We ran GGA-PBEsol on an isolated sheet of ScTeCl and found that its computed min. direct gap is 2.117 eV.
We ran DFT-LDA on LiRuIn2 (space group #225) (under biaxial strain of +3% in the (110) plane) and found that its electronic DOS in a window of about ±0.2 eV centered on the Fermi energy is 0.496 states/eV per atom, its average Fermi velocity is 6.375 10⁵ m/s, its energy relative to the unstrained structure is 18.01 meV atom⁻¹ and its ⟨σ∥⟩ (tension positive) is 5.692 GPa.
We ran GGA-PBEsol on K2TiAs2 (space group #72) (remark: doubtful: it includes the strain energy of another functional's geometry) and found that its enthalpy of formation is -0.60 eV per atom.
We ran GGA-PBE on cubic SRO and found that its elastic modulus C44 is 67.52 GPa, its isotropic Poisson ratio (VRH) is 0.285, its longitudinal sound velocity vl (polycrystalline) is 6.580 km/s, its shear sound speed (polycrystalline) is 3.608 km/s and its elastic Debye temperature θD is 516.7 K. As measured, SrRuO3 (Pnma) has a Poisson's ratio of 0.343 (polycrystal, 97% dense, ultrasonic pulse-echo), a longitudinal speed of sound of 6.312 km/s (polycrystal, 295 K, experimental column of Table IV), a transverse speed of sound of 3.083 km/s (polycrystal, 295 K, experimental column of Table IV) and a Debye temperature of 448 K (polycrystal, from elastic constants, speeds of sound).
We ran revPBE+D3(BJ) on BaSnF4 (space group P4/nmm) and found that its computed bandgap is 3.62 eV.
When In2GaAlN4 (space group #8) (under biaxial strain of -1% in the (001) plane) is calculated with GGA-PBE, the energy relative to the unstrained structure is 2.310 meV atom⁻¹ and the ⟨σ∥⟩ (tension positive) is -2.659 GPa.
When Pb3ZrTi2O9 (space group #6) (+1.5% [100]/[010] shear strain) is calculated with r²SCAN, the computed min. direct gap is 2.654 eV.
We ran GGA-PBEsol on Mo2Al (space group #139) and found that its electronic DOS in a window of about ±0.2 eV centered on the Fermi energy is 0.807 states/eV per atom and its average Fermi velocity is 3.363 10⁵ m/s.
We ran GGA-PBEsol on Y2TaNbO8 (space group P2) (at 4 GPa) (remark: doubtful: the k-points may have missed a band edge, or a crossing of bands) and found that its conduction-band effective mass is 2.50 m_e.
We ran vdW-DF-C09 on AuBiS2 (space group #38) and found that its atomic volume is 21.6 Å^3/atom.
When NaLiBi2O6 (space group Cmmm) is calculated with r²SCAN (remark: doubtful), the electronic DOS in a window of about ±0.2 eV centered on the Fermi energy is 0.056 states/eV per atom.
We ran GGA-PBE on indium(I) sulfide (space group #224) and found that its enthalpy of formation is 0.32 eV per atom.
When Ti4TaNb2Al9 (space group #47) (+3% (010) biaxial strain, out-of-plane dimension fixed) is calculated with DFT-LDA, the electronic DOS in a window of about ±0.4 eV centered on the Fermi energy is 0.657 states/eV per atom, the energy relative to the unstrained structure is 26.24 meV atom⁻¹ and the ⟨σ∥⟩ (tension positive) is 8.653 GPa.
When NbW (space group #65) (pressurized to 9 GPa) is calculated with GGA-PBE, the electronic DOS in a window of about ±0.2 eV centered on the Fermi energy is 0.619 states/eV per atom.
We ran r²SCAN on hexagonal close-packed lutetium (pressurized to 6 GPa) and found that its atomic volume is 26.1 Å^3/atom. Experiment gives Lu (P63/mmc) at ambient pressure a volume of 29.69 Å³/atom (diffraction).
We ran MACE-MPA-0 (machine-learned potential) on CaZnO2 (space group #156) (under biaxial strain of -4.5% in the (11-20) plane) and found that its energy relative to the unstrained structure is 13.67 meV atom⁻¹ and its ⟨σ∥⟩ (tension positive) is -2.563 GPa.